Computed values

| Formula | Symmetry | Case | Functional | Remark | Result | expt. |
|---|---|---|---|---|---|---|
| Mg2PdZn | P4/mmm | - | revPBE | - | volume per atom 17.4 Å³/atom | - |
| TaSiC$_{2}$ | P3m1 | P3m1-type order, 38% pairs of dissimilar atoms | PET-OMat-S (machine-learned potential) | - | volume per atom 12.4 Å³/atom | - |
| ordered W$_{0.5}$Mo$_{0.5}$O$_{3}$ | Pm | - | rev-vdW-DF2 | - | crystal density 6.126 g/cm³; mean nearest-neighbour distance 1.788 Å | - |
| ordered Mg$_{0.5}$Zn$_{0.5}$O | R3m | (0001) biaxial strain, ε = +0.8% | PBEsol | - | static dielectric constant 7.8 | - |
| ScFeRh | Imma | (001) biaxial strain, ε = +3% | PBE | - | magnetic moment per atom 0.75 Bohr magnetons per atom | - |
| B$_{2}$AsSb | P3m1 | under biaxial strain of -2.4% in the (0001) plane, other dimensions fixed | GW (G0W0 from PBEsol) | - | calculated direct gap E$_{g}$,dir 2.145 eV | - |
| La2GeSiO7 | Cm | - | PBEsol | - | average distance from the La site to its 6 nearest neighbors 2.406 Å | - |
| FeCoPdIr | Pmmm | - | PBE | - | magnetic moment per atom 1.31 Bohr magnetons per atom | - |
| Pt$_{3}$Al | Pm-3m | - | PBEsol | - | average DOS within approximately ±0.2 eV of the Fermi level 0.656 states/eV per atom; average electron speed at the Fermi level 3.851 10⁵ m/s; shear modulus (VRH average) 107.9 GPa; Hill Young's modulus E$_{H}$ 283.6 GPa; elastic modulus C$_{11}$ 362.8 GPa; elastic modulus C$_{12}$ 200.8 GPa | - |
| IrV2RuO6 | R3 | - | HSE06 | doubtful | maximum local spin moment 1.862 μB | - |
| ordered InSb$_{0.5}$As$_{0.5}$ | P-4m2 | under biaxial strain of +3% in the (001) plane, other dimensions fixed | PBE | - | calculated electronic band gap 0.00 eV | InSb0.5As0.5 (alloy, zinc blende, F-43m): band gap 0.11 eV (film, 5 K, magneto-infrared transmission) |
| Ni$_{2}$VSb | Fm-3m | at the lattice parameters of Ni$_{2}$MnSb | WC | - | average DOS within approximately ±0.2 eV of the Fermi level 1.080 states/eV per atom; average electron speed at the Fermi level 2.022 10⁵ m/s; near-E$_{F}$ spin polarization 58.85 %; maximum local spin moment 1.451 μB | - |
| ScGaO$_{3}$ | R32 | - | PBE | - | electron effective mass m* 0.43 mₑ | - |
| CuFeSe$_{2}$ | P3m1 | (0001) biaxial strain, ε = +0.75% | PBEsol | - | average DOS within approximately ±0.2 eV of the Fermi level 1.058 states/eV per atom; average electron speed at the Fermi level 1.882 10⁵ m/s; near-E$_{F}$ spin polarization -38.04 %; maximum local spin moment 3.077 μB | - |
| In$_{2}$Ga$_{3}$AlAs$_{6}$ | P1 | (001) biaxial strain, ε = +1.2% | r2SCAN | - | lattice parameter a 4.143 Å; unit-cell parameter b 6.720 Å; cell parameter along the c axis 10.98 Å; crystal density 5.063 g/cm³; mean nearest-neighbour distance 2.495 Å; minimum first-shell distance around Ga 2.457 Å | - |
| BaCaNb2O6 | Amm2 | - | PBE | - | average DOS within approximately ±0.2 eV of the Fermi level 0.264 states/eV per atom | - |